## Mn$_3$Nb$_2$Sc (space group P4/mmm), pressurized to 8 GPa
r2SCAN-L results
remark: doubtful: the cells may be in different spin or electronic states, so their differences needn't come from the stated change
magnetic moment per atom: 0.20 μB/atom

## GaBrI$_2$ (space group C2/m), pressurized to 3 GPa
HSE06+D3 results
calculated direct gap E$_g$,dir: 3.321 eV

## Au$_2$SrBa$_4$S$_7$O (space group Cm), (100) plane strained biaxially by +3%, remaining dimensions unchanged
PET-MAD-S 1.6 (machine-learned potential) results
lowest Γ-point phonon frequency excluding acoustic modes (imaginary reported as negative): 40.14 cm⁻¹

## La4Hf3ZrGe4 (space group C2/m)
r2SCAN results
mean Zr–neighbor distance (8 nearest neighbors): 2.968 angstrom
mean Hf–neighbor distance (8 nearest neighbors): 2.954 angstrom

## rock-salt SrO (space group Fm-3m), +2.4% biaxial strain in the (110) plane, other dimensions held
LDA results
calculated energy gap: 3.13 eV
experiment: unstrained SrO (Fm-3m): band gap 5.8 eV

## PdTi (space group P4/nmm)
MS-B86bl results
volume: 15.8 A^3/atom
experiment: PdTi (Pm-3m): volume 16.08 Å³/atom (diffraction)

## ScAlN2 (space group P3m1), -2.4% biaxial strain in the (0001) plane
PET-OMAD-S (machine-learned potential) results
strain energy: 10.29 meV atom⁻¹
mean in-plane stress σ$_∥$ (positive = tensile): -6.035 GPa

## TiCr5 (space group C2/m), on the lattice of TiV5
r2SCAN results
DOS within ~0.2 eV of E$_F$: 0.773 states/eV per atom

## IrHfCa (space group P4/nmm)
HSE03+SOC results
calculated energy gap: 0.00 eV

## NiLiTe$_2$ (space group R$\bar{3}$m)
PBEsol results
volume: 20.8 A^3/atom

## In$_3$NPAs (space group Imm2)
PET-OMAD-S (machine-learned potential) results
volume: 22.5 A^3/atom

## SnCsTe$_2$S (space group P1)
r2SCAN results
shear modulus (VRH average): 6.23 GPa
E$_{VRH}$: 16.17 GPa
max. Γ phonon freq. (computed cell): 330.4 cm⁻¹
ν$_H$: 0.298
isotropic aggregate V$_P$: 2.197 km/s
transverse sound velocity v$_t$ of the polycrystalline aggregate: 1.177 km/s

## V$_4$CN$_3$ (space group Pmm2), cell parameters taken from Ta$_4$CN$_3$
PBEsol results
intrinsic resistivity at 300 K: 94.2 μΩ cm

## AgY$_2$Li (space group P4/mmm)
HSE06 results
single-crystal elastic constant C13: 26.76 GPa
single-crystal elastic constant C33: 75.10 GPa
single-crystal elastic constant C44: 29.91 GPa
ν$_H$: 0.255
isotropic aggregate V$_P$: 4.051 km/s
transverse sound velocity v$_t$ of the polycrystalline aggregate: 2.323 km/s

## Pr$_2$CaS$_3$ (space group P$\bar{3}$m1), cell parameters taken from CaLu$_2$S$_3$
TASK results
magnetic moment per atom: 0.86 μB/atom

## GaCu$_2$BaS$_4$ (space group I$\bar{4}$2m)
PBEsol results
lowest Γ-point phonon frequency excluding acoustic modes (imaginary reported as negative): 63.01 cm⁻¹